First-principles data

LDA gives the (11-20) surface of In3AsSb2 (space group P3m1) (9.0 Å film) (remark: doubtful: it includes the strain energy of another functional's geometry) a surface energy σ of 0.54 J/m^2.
HSE06@PBE predicts that monoclinic Mg₂GeSiN₄ (space group Pc, No. 7) has a theoretical E_gap of 4.77 eV.
r²SCAN+rVV10 gives F substituting for O (5-fold site) in RbNaH2O2 (space group Pm) (under +1% of biaxial strain in the (001) plane (on the ordered crystal's own axes), 25% F) (remark: doubtful) a total magnetization of the cell of 0.000 μB and a largest on-site spin moment of 0.000 μB.
GGA-PBEsol predicts that orthorhombic Au₃In(100) (space group Pmmn, No. 59) (t_film = 9.4 Å) has a surface energy σ of 0.87 J/m^2.
HSE06@PBE predicts that a (11-20) film of B₂NP (≈7-Å-thick layer with the outermost P substituted by As, indices in the ordered crystal's lattice basis) has an ionization potential of 5.23 eV.
GGA-PBEsol predicts that a neutral Cu interstitial in ThCu2Si2 (space group I4/mmm) (25-atom cell) has an electronic DOS in a window of about ±0.4 eV centered on the Fermi energy of 0.331 states/eV per atom.
HSE gives orthorhombic ScBi₃O₄Se₂ (space group Amm2, No. 38) a theoretical E_gap of 2.05 eV.
GGA-PBE predicts that orthorhombic Si (space group Cmcm, No. 63) has a theoretical E_gap of 0.43 eV. As measured, Si (diamond cubic, Fd-3m) has a band gap of 1.1 eV.
PET-OMat-S (machine-learned potential) gives hexagonal MoSiC₂(11-20) (space group P6₃mc, No. 186) (t_film = 6.2 Å) a surface energy σ of 1.89 J/m^2.
LDA predicts that a Ta_{Zr}⁰ center in monoclinic TaZrS₄ (space group P2/m, No. 10) (24-atom supercell, referenced to the pure elements) (remark: doubtful: it includes the strain energy of another functional's geometry) has a defect formation enthalpy ΔH_f of 1.80 eV.
PBE+D3(BJ) gives P substituting for C in a sheet of C (1 in 32) an electron affinity χ of 4.22 eV.
LDA predicts that the (0001) surface of D024 TiPd3 (space group P63/mmc) (11.3 Å film) (remark: doubtful) has an electronic DOS in a window of about ±0.2 eV centered on the Fermi energy of 0.300 states/eV per atom.